First-principles data

DFT (PBEsol) predicts that the (010) surface of monoclinic KO3Cl (space group P21/m) (14.0 Å film) has a specific surface energy of 0.18 J/m2.
DFT (PBEsol) predicts that Sn$_2$Ge$_3$CSi$_4$ (space group Cm) has an E$_{form}$ of 0.28 eV atom⁻¹.
rev-vdW-DF2 gives TaC (space group F-43m) a DOS near E$_F$ (about ±0.2 eV) of 0.353 states/eV per atom and a mean carrier speed at the Fermi energy of 7.006 10⁵ m/s.
DFT (PBEsol) predicts that the (11-20) surface of TiNbC (space group P3m1) (6.1 Å film) has an electron work function of 3.35 eV.
DFT (PBE) predicts that the (100) surface of Na$_2$LiTe$_3$ (space group Cmcm) (7.0-Å-thick slab) has a DOS near E$_F$ (about ±0.2 eV) of 0.316 states/eV per atom.
PBE0 predicts that Y$_5$In$_3$O$_{12}$ (space group P1) has a calculated VBM–CBM gap of 5.39 eV.
hybrid DFT (HSE06) predicts that a free-standing 2D crystal of Zn$_2$PBr (space group P3m1) (number of layers: 1) (remark: doubtful) has an ionization energy of 4.64 eV.
DFT (PBEsol) gives BaCr$_2$As$_2$ (space group I4/mmm) (remark: not the ground state) a DOS near E$_F$ (about ±0.2 eV) of 0.812 states/eV per atom, a DOS spin polarization near E$_F$ of -8.63 % and a maximum atom-resolved spin moment of 2.028 Bohr magnetons. When it is measured, the ordered moment is 1.88 μB (ThCr2Si2 type tetragonal, for Cr, 2 K, powder neutron diffraction).